cobalt trifluoride (C2/c, No. 15), element: Co by r2SCAN+U+V (U and V by linear response) → largest moment of an atom by r2SCAN+U+V 3.15 μB
Na5LiO3 (P-1, No. 2) by DFT (PBE) → net magnetic moment 0.00 μB/atom
SrZrO3 (Pnma) by DFT (r2SCAN) → net magnetic moment 0.00 μB/atom
ZrSnSeS2 (Pnma, No. 62) by r2SCAN+rVV10 (remark: the crystal is unstable) → energy to give off solid S 1.17 eV per S atom
TiNb4 (I4/m, No. 87) by DFT (r2SCAN) → density 7.81 g/cm³, energy above competing phases 21 meV/atom, cohesive energy 6.06 eV/atom, states at Fermi level 1.52 per eV per atom
SiS2-type beryllium chloride by diffusion Monte Carlo on cohesion (with LDA's fixed nodes) → cohesive energy by diffusion Monte Carlo 3.70 eV per atom; vs expt.: BeCl2 (phase not stated): cohesive energy 1058.1 kJ/mol (298 K, enthalpy of atomisation at 298.15 K)
YAu2Cd (Fm-3m, No. 225) by DFT (r2SCAN) → density 11.89 g/cm³, cohesive energy 3.73 eV/atom, states at Fermi level 0.48 per eV per atom
Ni4O5 (I4/m, No. 87), double counting: following, kelvin: 600 by PBEsol+DMFT at 600 K, paramagnetic → paramagnet's gap by DMFT 0.0 eV, mass enhancement by DMFT 5.8, electronic heat capacity coefficient γ by DMFT, per formula unit 87.7 mJ/(mol K²), paramagnet's largest lasting local moment along one axis by DMFT 1.3 μB, largest instantaneous local moment along one axis by DMFT 1.65 μB
CuAl (Cmcm, No. 63) by DFT (r2SCAN) → volume 13.3 Å³/atom; vs expt.: CuAl (C2/m): volume 14.03 Å³/atom (diffraction)
potassium lanthanum fluoride (I41/amd, No. 141) by DD-r2SCANH with spin-orbit coupling → calculated band gap 12.44 eV
CoMoCl5 (P4/n, No. 85) by r2SCAN+rVV10 → net magnetic moment 0.00 μB/atom
NpNi5 (P6/mmm, No. 191) by the Hubbard-I limit (on PBEsol, with multiplets scaled as the lanthanides' are) → f ion's valence in the Hubbard-I limit 4, energy to bring an electron from the filled bands into the f shell, in the Hubbard-I limit 0.1 eV
cubic Laves phase TaBe2, ion: Be, by: vacancy by the learned potential PET-MAD (on structures that it relaxed and DFT didn't) → migration barrier for Be by vacancies, by a learned potential 1.11 eV, migration barrier for Be by vacancies in all three directions, by a learned potential 1.11 eV
LaHf2TaO8 (P2, No. 3) by DFT (r2SCAN) → density 8.55 g/cm³, cohesive energy 7.54 eV/atom
As2Se2S (Cm) by vdW-DF-cx → formation energy -0.09 eV/atom
potassium tungstate (Fd-3m, No. 227) by DFT (r2SCAN) → formation energy -2.35 eV/atom; vs expt.: K2WO4 (monoclinic, C2/m): formation enthalpy -1580 kJ/mol
La2Pt2GeSi5 (P4mm) by DFT (r2SCAN) → net magnetic moment 0.00 μB/atom
Cs2CuVS4 (Fddd, No. 70) by DFT (PBE) → volume 30.6 Å³/atom
LiScBr4 (P2/m, No. 10) by r2SCAN+rVV10 → volume 26.4 Å³/atom
cubic potassium magnesium chloride by DFT (r2SCAN) → calculated band gap 5.29 eV
Fe3S2Br5 (Imm2, No. 44) by r2SCAN+U+rVV10 → net magnetic moment 0.00 μB/atom
MgAl2Se4 (R-3m, No. 166) by DFT (r2SCAN) → density 3.79 g/cm³, energy above competing phases 29 meV/atom, cohesive energy 3.85 eV/atom
Cs2In3Br9 (P-3m1, No. 164) by DFT (r2SCAN) → formation energy -1.29 eV/atom
ScHfIr6B2 (P4/mmm) by DFT (r2SCAN) → bulk modulus 265 GPa